DFT results

| Compound | Space group | System | Theory | Calculated direct gap Eg,dir [eV] | experiment |
|---|---|---|---|---|---|
| AlInGa2O6 | P-3m1 | +1.5% biaxial strain in the (10-10) plane, other dimensions held | HSE06@PBE | 3.310 | - |
| orthorhombic Pb2AsNbO6 | Amm2, no. 38 | cell parameters taken from Pb2SbNbO6 | HSE06@PBE | 3.580 | - |
| orthorhombic tridymite (SiO2) | C2221 | +1.2% uniaxial strain along [100] | HSE06@PBE | 7.324 | unstrained SiO2 (P42/mnm): optical gap 8.75 eV (single crystal, 290 K, optical absorption threshold) |
| monoclinic Ge3Sc2Se3Te3 | C2/m, no. 12 | - | RPBE | 0.595 | - |